First-principles data

La4CoAg2 [C2/m], at 8 GPa
functional: PBEsol
volume: 22.5 Å³/atom

ordered AuMg0.5Zn0.5 [P4/mmm]
functional: GAM
volume: 17.7 Å³/atom

NbSTe [Imma]
functional: PBEsol
volume: 21.8 Å³/atom

In3Ga4N4As3 [R3m]
functional: r2SCAN
volume: 17.9 Å³/atom

In2Te3 [Cmc21], (001)-plane biaxial strain: +0.5%
functional: r²SCAN+D3(BJ)
volume: 34.3 Å³/atom
measured: unstrained In2Te3 (F-43m): volume = 35.18 Å³/atom (diffraction)

Ba2FePtO6 [Fm-3m], -0.8% biaxial strain in the (110) plane
functional: MACE-MPA-0 (machine-learned potential)
volume: 13.3 Å³/atom

C6H5ClN2 [P-1], under 2 GPa
functional: r²SCAN+D3(BJ)
volume: 10.1 Å³/atom
measured: C6H5ClN2 (P-1) at ambient pressure: volume = 12.61 Å³/atom (123 K, diffraction)

Ti6NbAl5 [Cmmm]
functional: r2SCAN
volume: 16.3 Å³/atom